At the HSE06 level, As1 F8 Sb1 [P1] shows a calculated band gap of 6.08 eV.
As measured, TlI (Cmcm) has a band gap of 2.8 eV. At the HSEsol level, thallium monoiodide [Fm-3m] shows a calculated band gap of 2.44 eV.
In experiments on BaTiSe3 (P63/mmc), the band gap is 0.2 eV (polarised FTIR transmission). According to HSE06, barium titanium selenide [P6_3/mmc] has a calculated band gap of 0.00 eV.
At the r²SCAN+rVV10 level, Co2 Cu1 H1 O4 [R-3m] shows a calculated band gap of 1.26 eV.
According to HSE06, potassium trifluoroberyllate [Pm-3m] has a calculated band gap of 10.37 eV.
In experiments on Bi2TeSe2 (alloy, R-3m), the band gap is 0.25 eV (ARPES at 10-80 K). According to HSE06, skippenite (Bi2TeSe2) [R-3m] has a calculated band gap of 1.20 eV.
At the HSE06 level, Ba2 Ga2 In4 S11 [P1] shows a calculated band gap of 2.88 eV.
At the HSE06 level, Ag1 Cs2 I6 Sc1 [Fm-3m] shows a calculated band gap of 3.13 eV.
As measured, LuI3 (R-3) has a band gap of 4.2 eV. At the HSE06 level, lutetium triiodide [R-3] shows a calculated band gap of 4.03 eV.
As measured, Ba2YNbO6 (Fm-3m) has a band gap of 3.8 eV (powder, diffuse reflectance). According to TASK, double perovskite barium yttrium niobate has a calculated band gap of 4.15 eV.
According to GGA-PBE, B4 Cr3 Mn1 [Pmm2] has a calculated band gap of 0.00 eV.
According to r²SCAN+rVV10, Re2 Ta1 Te3 [Pm] has a calculated band gap of 0.40 eV.